DFT results

The (001) surface of LiO (Pnma) (12.3 Å film) was studied in r2SCAN meta-GGA, where its ionisation energy equals 4.16 eV. Within GGA-PBEsol, a (110) slab of BaCuBi (I4_1md) (10.0 Å film) is found to have an ionisation energy of 3.52 eV. A (100) slab of Sr2Cu2ZnO2S2 (I4/mmm) (4.0 Å film) was studied in r2SCAN meta-GGA, where its ionisation energy equals 2.02 eV. A (100) slab of copper germanium selenide (Cmc2_1) (5.8 Å film) was studied in HSE06 hybrid DFT, where its ionisation energy equals 5.76 eV. A (11-20) slab of NdTlS2 (R-3m) (4.1 Å film) was studied in GGA-PBEsol, where its ionisation energy equals 4.45 eV. A 2D sheet of orthorhombic antimony selenide (2 layers) was studied in r2SCAN+rVV10, where its ionisation energy equals 5.21 eV. Experimentally, Sb2Se3 (orthorhombic, Pbnm setting, Pnma) has an ionisation energy of 5.13 eV ((100) face, XPS valence band edge and secondary electron cut-off). A 2D sheet of MnPt2Se6 (C2/m) (2 layers) was studied in rVV10, where its ionisation energy equals 5.34 eV. Within GGA-PBEsol, a slab model of the (001) surface of CsLiPbSe2 (about 10 Å thick (on the ordered crystal's own axes), with Tl for the outermost Cs) is found to have an ionisation energy of 4.71 eV. A (010) slab of RbLiCdS2 (C2/m) (8.4 Å film) was studied in r2SCAN+D3(BJ)-ATM, where its ionisation energy equals 4.77 eV. A (100) slab of Li2BaGeO4 (I-42m) (10.8 Å film) was studied in HSE06 hybrid DFT, where its ionisation energy equals 6.82 eV. Within HISS, a (100) slab of ordered Cd0.8Hg0.2S0.8Te0.2 (Imm2) (8.5 Å film) is found to have an ionisation energy of 5.99 eV. A (010) slab of CsZnInP2 (C2/m) (8.3 Å film) was studied in HSE06 hybrid DFT, where its ionisation energy equals 4.04 eV. Within DFT-LDA, a (100) slab of Sr3SiCl2 (Immm) (12.2 Å film) is found to have an ionisation energy of 2.76 eV. Within HSE06 hybrid DFT, a (11-20) slab of ordered Cd0.2Zn0.8S0.4Te0.6 (R3m) (6.2 Å film) is found to have an ionisation energy of 6.03 eV. Within GGA-PBEsol, a (010) slab of AuAlS2 (P2/c) (10.6 Å film) is found to have an ionisation energy of 5.28 eV. A (010) slab of TaSiC2 (Cm) (6.5 Å film) was studied in HSE06 hybrid DFT, where its ionisation energy equals 4.19 eV. A (100) slab of germanium dioxide (Pnma) (7.2 Å film) was studied in GGA-PBEsol, where its ionisation energy equals 6.50 eV. Within HISS+SOC, a (010) slab of PbGe2F6 (C2/m) (13.9 Å film) is found to have an ionisation energy of 6.82 eV. Within HISS, a (11-20) slab of SrCuO6I (P312) (10.3 Å film) is found to have an ionisation energy of 8.29 eV. Within GGA-PBEsol, a (010) slab of Ba2Se3 (P-1) (19.6 Å film) is found to have an ionisation energy of 3.50 eV. A (010) slab of CaMg2S3 (Immm) (5.4 Å film) was studied in HSE06 hybrid DFT, where its ionisation energy equals 5.94 eV. Within MS-B86bl, a (110) slab of BaMgH4 (Cmcm) (3.9 Å film) is found to have an ionisation energy of 4.69 eV. Within r2SCAN+rVV10, a (11-20) slab of SrSbAsO6 (P312) (5.1 Å film) is found to have an ionisation energy of 6.63 eV. The neutral tantalum vacancy (V_Ta) in a sheet of TaOI2 (32-atom cell) was studied in HSE06 hybrid DFT, where its ionisation energy equals 5.40 eV. Within r2SCAN meta-GGA, a (11-20) slab of BaRhBiO6 (P312) (8.1 Å film) is found to have an ionisation energy of 6.15 eV. A (100) slab of ordered In0.4Ga0.6As0.4Sb0.6 (Imm2) (6.5 Å film) was studied in HISS, where its ionisation energy equals 5.07 eV. A cobalt atom occupying an iron lattice site (Co_Fe) in a sheet of YFeF6 (25% Co) was studied in HSE12, where its ionisation energy equals 11.08 eV. The (0001) surface of CsMo3S3 (P63/m) (8.8 Å film) was studied in r2SCAN meta-GGA, where its ionisation energy equals 4.12 eV. Within r2SCAN+rVV10, a (100) slab of KLiCrO4 (I-4) (5.5 Å film) is found to have an ionisation energy of 5.92 eV. A (100) slab of Zn3SSe2 (I-4m2) (7.8 Å film) was studied in HLE16, where its ionisation energy equals 7.46 eV. A (110) slab of silicon disulfide (Pna2_1) (13.9 Å film) was studied in r2SCAN meta-GGA, where its ionisation energy equals 6.48 eV. The (10-11) surface of ilmenite-type MgGeO3 (R-3) (16.4 Å film) was studied in r2SCAN meta-GGA, where its ionisation energy equals 6.18 eV.